Computed values

| Formula | Symmetry | System | Functional | Remark | Result | experimental value |
|---|---|---|---|---|---|---|
| Pd3Ni4Ge4Si | #42 | Zn_{Pd} defect (site 1 of 2), 1 out of 6 | SCAN | - | density of states N(E) averaged over approximately EF ± 0.4 eV 0.441 states/eV per atom | - |
| wurtzite AlP | #186 | (11-20) surface plane, film thickness 11.6 Å | PBEsol | - | surface energy per unit area 0.90 J/m^2 | - |
| H2P2ZrO6 | #164 | - | PET-MAD-S 1.6+D3(BJ) (machine-learned potential) | - | V/N 12.8 Å^3/atom | volume = 12.89 Å³/atom (diffraction) |
| PtNiSi2 | #26 | (010) surface plane, film thickness 5.8 Å | LDA | doubtful | density of states N(E) averaged over approximately EF ± 0.2 eV 0.618 states/eV per atom | - |
| FeB-type TiSi | #62 | - | WC | - | density of states N(E) averaged over approximately EF ± 0.2 eV 0.298 states/eV per atom | - |
| Ga3ScAl2N6 | P31m | (10-10) surface, 4.8 Å film | PBE | - | calculated smallest direct gap 1.787 eV | - |
| TiMo3CN | #44 | (010) surface plane, film thickness 6.4 Å | PBE | - | workfunction 3.78 eV | - |
| ZnSiN2 | #156 | neutral V_{Zn} defect, simulation box of 36 atoms | PBE | - | calculated HOMO-LUMO gap 0.000 eV | - |
| ordered Sn0.25Si0.75O2 | #5 | neutral V_{Si} defect (site 2 of 2), simulation box of 24 atoms | revPBE+D3 | - | total spin moment per cell 4 μB; maximum local spin moment 0.559 μB | - |
| HfCoSi | #216 | (110) surface plane, film thickness 8.2 Å | PBE | - | workfunction 3.76 eV | - |
| Sn3SiS8 | - | neutral S vacancy (site 3 of 3) in a sheet, 24-atom cell, from the pure elements | LDA | doubtful: it includes the strain energy of another functional's geometry | E_form 1.81 eV | - |
| ordered Hf0.75Ti0.25C | #166 | - | SevenNet-l3i5 (machine-learned potential) | - | lowest optical-branch frequency at the BZ center (negative for an imaginary mode) 90.82 1/cm | - |
| ottemannite Sn2S3 | #62 | (010) surface plane, film thickness 7.6 Å | PBE | - | ionization potential (IP) 5.58 eV | Sn2S3 (Pnma): ionisation energy = 4.66 eV (single crystal, XPS valence band edge and secondary electron cutoff) |
| SrCuSb | P63/mmc | Ge substituting for Sb, 1 in 8 | r²SCAN | - | a 4.468 Å; c-axis length 8.972 Å; avg. dopant–NN distance (3 neighbors) 2.438 Å; volumetric strain based on volume per atom -1.151 % | - |
| LaAsTe | #62 | - | r²SCAN | - | calculated smallest direct gap 0.256 eV | - |
| Ni2SiO4 spinel | - | Sb_{Si} defect, 1 out of 4 | PBEsol | doubtful: the moment doesn't fit the electron count, so bands are partly filled on this k-mesh | total spin moment per cell 15.11 μB; maximum local spin moment 1.512 μB | - |
| alumotantite (AlTaO4) | - | (010) surface plane, film thickness 5.6 Å | SevenNet-0+D3(BJ) (machine-learned potential) | - | surface energy per unit area 1.09 J/m^2 | - |
| SnGe2SiO8 | #35 | neutral V_{O} defect (next to 1 Ge, 1 Si and 1 Sn), 24 atoms per supercell, pure elements as reference | LDA | doubtful: it includes the strain energy of another functional's geometry | E_form 4.24 eV | - |
| HfSnSeS3 | - | free-standing 2D crystal | HSE06 | - | E_vac − E_CBM 6.14 eV | - |
| AlOCl | #59 | free-standing 2D crystal, layer count 1 | PBE+D3 | - | ionization potential (IP) 7.85 eV | - |
| YSi2TaO8 | I-4 | neutral Si vacancy (site 1 of 2), 24-atom cell | WC | - | total spin moment per cell 4 μB; maximum local spin moment 0.430 μB | - |
| VSe2 | #164 | free-standing 2D crystal, thickness of 2 layers | vdW-DF-cx | doubtful | magnetic moment 0.00 μ_B/atom | - |
| w-BN | P63mc | Zn substituting for B, 1 in 18 | PBEsol | doubtful | total spin moment per cell 0.380 μB; maximum local spin moment 0.044 μB | - |
| akimotoite (MgSiO3) | - | (0001) surface plane, film thickness 13.7 Å | RPBE+D3 | - | E_vac − E_CBM 1.01 eV | - |
| TiTaRu2 | #123 | (110) surface plane, film thickness 4.3 Å | r²SCAN | doubtful: it includes the strain energy of another functional's geometry | surface energy per unit area 2.35 J/m^2 | - |
| ScAlO3 | #161 | (11-20) surface plane, film thickness 7.5 Å | PBE | - | ionization potential (IP) 6.43 eV | - |
| NaSn2As2 | #166 | (11-20) surface plane, film thickness 6.1 Å | r²SCAN | - | density of states N(E) averaged over approximately EF ± 0.2 eV 0.826 states/eV per atom | - |
| ordered Ge1.5Si1.5N4 | #44 | - | PBEsol | - | calculated largest spacing between adjacent energy levels near the Fermi level 2.127 eV; calculated HOMO-LUMO gap 2.127 eV | - |
| scotlandite (PbSO3) | - | - | r²SCAN | - | heat of formation -1.45 eV atom⁻¹ | PbSO3 (phase not stated): formation enthalpy = -669.9 kJ/mol (298 K) |
| Mg5ZnAl4N8 | #1 | - | r²SCAN | - | average distance from Zn to its 6 nearest neighbors 2.278 Å | - |
| PdAg2 | #71 | - | PBE | - | electronic density of states at the Fermi level N(EF) 0.302 states/eV per atom; mean magnitude of the group velocity on the Fermi surface 9.956 10⁵ m/s | - |
| Ba2SnPbHf4O12 | Pmm2 | - | MACE-MPA-0 (machine-learned potential) | - | heat of formation -3.11 eV atom⁻¹ | - |